Formula & Symmetry & System & measured & Theory & Remark & Result \\
\hline
SiGe11 & P3m1, no. 156 & substitutional Tl impurity at the Si site, 1 out of 4 & - & PBE & - & lattice constant a 4.063 Å; lattice constant c 20.09 Å; mean distance from the doped site to its 4 nearest neighbours 2.646 Å; change in volume per atom 1.492 % \\
wurtzite AlSb & P63mc & Ge substituting for Al, 5.56% Ge & - & PBE & - & lattice constant a 4.405 Å; lattice constant c 7.230 Å; mean distance from the doped site to its 4 nearest neighbours 2.759 Å; change in volume per atom 0.427 % \\
zinc-blende HgSe & - & - & a = 6.07 Å (zinc blende, 300 K) & r2SCAN & - & lattice constant a 6.183 Å \\
GeSi5 & P3m1, no. 156 & - & - & PBEsol & - & lattice constant a 3.867 Å; lattice constant c 9.464 Å; density 2.887 g/cm³; mean distance to the nearest neighbour 2.357 Å; shortest distance between two atoms other than H 2.347 Å \\
Co3Ni2 & C2/m & - & - & PBEsol & - & lattice constant a 7.699 Å; lattice constant b 3.479 Å; lattice constant c 5.445 Å; density 9.411 g/cm³; mean distance to the nearest neighbour 2.429 Å; β of the conventional cell 134.6 ° \\
rhombohedral KNbO3 & R3m & Ta substituting for Nb, 1 in 9 & - & PBEsol & - & lattice constant a 5.655 Å; lattice constant c 6.943 Å; mean distance from the doped site to its 6 nearest neighbours 2.002 Å; change in volume per atom -0.188 % \\
YCl3 & C2/m, no. 12 & - & a = 6.92, b = 11.94, c = 6.44 Å (diffraction, on the paper's own axes), density = 2.61 g/cm³ (monoclinic, 298 K, X-ray density) & PBE+D3(BJ) & - & lattice constant a 6.861 Å; lattice constant b 11.83 Å; lattice constant c 6.379 Å; density 2.681 g/cm³; mean distance to the nearest neighbour 2.643 Å; β of the conventional cell 110.9 ° \\
NbTa3N4O4 & Cm, no. 8 & substitutional Mo impurity at the Ta site (site 1 of 3), 1 out of 12 & - & r2SCAN & - & lattice constant a 13.01 Å; lattice constant b 3.860 Å; lattice constant c 6.726 Å; mean distance from the doped site to its 6 nearest neighbours 2.034 Å; change in volume per atom -0.202 % \\
SnSi2O6 & C2, no. 5 & substitutional vanadium impurity at the Sn site, 1 out of 4 & - & PBEsol & - & lattice constant a 9.250 Å; lattice constant b 4.873 Å; lattice constant c 5.634 Å; mean distance from the doped site to its 4 nearest neighbours 1.779 Å; change in volume per atom -0.098 % \\
TaWS4 & P-6m2 & Cl substituting for S (next to 3 Ta), 25% Cl & - & PBE+D3(BJ) & - & lattice constant a 3.191 Å; lattice constant c 12.30 Å; mean distance from the doped site to its 3 nearest neighbours 2.515 Å; change in volume per atom -0.080 % \\
TiVO4 & Pc & - & - & PBE & - & lattice constant a 5.493 Å; lattice constant b 4.607 Å; lattice constant c 5.454 Å; density 4.323 g/cm³; mean distance to the nearest neighbour 1.845 Å; β of the conventional cell 115.0 ° \\
ZnMg3Te4 & Cmmm, no. 65 & - & - & r2SCAN & - & lattice constant a 8.466 Å; lattice constant b 11.67 Å; lattice constant c 4.205 Å; density 5.184 g/cm³; mean distance to the nearest neighbour 2.828 Å; mean distance from Te to its 6 nearest neighbours 2.965 Å \\
GeC & - & freestanding sheet & - & PBEsol & - & lattice constant a 3.235 Å; mean distance to the nearest neighbour 1.868 Å; height between the outermost atoms 0.000 Å; mean distance from Ge to its 3 nearest neighbours 1.868 Å \\
HfSeTe & P3m1, no. 156 & - & - & r2SCAN+D3(BJ) & - & lattice constant a 3.856 Å; lattice constant c 6.501 Å \\
TaS2 & - & freestanding sheet & - & PBE & - & lattice constant a 3.341 Å; mean distance to the nearest neighbour 2.482 Å; height between the outermost atoms 3.125 Å; mean distance from S to its 3 nearest neighbours 2.482 Å \\
Zr2Ni & I4/mcm & under +1.2% of biaxial strain in the (001) plane & unstrained Zr2Ni (CuAl2 (C16) type, I4/mcm): a = 6.483, c = 5.267 Å (298 K) & LDA & - & lattice constant a 6.444 Å; lattice constant c 5.025 Å \\
4H-ZnS & P63mc & Cd substituting for Zn (site 1 of 2), 1 in 16 & - & PBEsol & - & lattice constant a 3.807 Å; lattice constant c 12.46 Å; mean distance from the doped site to its 4 nearest neighbours 2.473 Å; change in volume per atom 1.513 % \\
half-Heusler MgCuSb & F-43m & - & a = 6.152 Å (cubic fluorite-like) & PBEsol & - & lattice constant a 6.166 Å \\
In2TeSe & P63mc, no. 186 & - & - & r2SCAN+D3(BJ) & - & lattice constant a 4.173 Å; lattice constant c 17.42 Å; density 5.516 g/cm³; mean distance to the nearest neighbour 2.742 Å; mean spacing of the layers 8.710 Å \\
MoW3S4Se4 & Pmm2, no. 25 & - & - & PBE+D3(BJ) & - & lattice constant a 3.213 Å; lattice constant b 12.46 Å; lattice constant c 5.565 Å \\
MgSO4 & Cmcm & - & a = 5.169, b = 7.868, c = 6.467 Å (4.2 K, neutron powder diffraction, on the paper's own axes) & r2SCAN & - & lattice constant a 5.171 Å; lattice constant b 7.875 Å; lattice constant c 6.426 Å \\
trigonal Se & P3221 & Br substituting for Se, 1 in 27 & - & PBEsol & doubtful: the k-mesh, or the interpolation on it, may be too coarse & lattice constant a 4.019 Å; lattice constant c 5.259 Å; mean distance from the doped site to its 2 nearest neighbours 2.829 Å; change in volume per atom -0.926 % \\
pyrite-type PdSe2 & - & - & PdSe2 (distorted pyrite-type orthorhombic, Pbca): density = 6.77 g/cm³ & PBE & - & lattice constant a 6.268 Å; density 7.129 g/cm³; mean distance to the nearest neighbour 2.500 Å; shortest distance between two atoms 2.436 Å \\
Te5Se4 & P1, no. 1 & substitutional Sb impurity at the Se site (site 2 of 4), 1 out of 16 & - & PBEsol & - & lattice constant a 6.931 Å; lattice constant b 6.950 Å; lattice constant c 7.090 Å; mean distance from the doped site to its 2 nearest neighbours 2.913 Å; change in volume per atom 0.338 % \\